Simulation summary

In experiments on YNbO4 (monoclinic fergusonite, C2/c), the band gap is 4.55 eV (powder, UV-vis diffuse reflectance). At the HSE level, YNbO4 (P2/c) shows a theoretical band gap of 4.86 eV.
As measured, C (Fd-3m) has a bulk modulus of 443 GPa (diamond). According to GGA-PBEsol, C (Fd-3m) has a bulk modulus B0 of 454 GPa.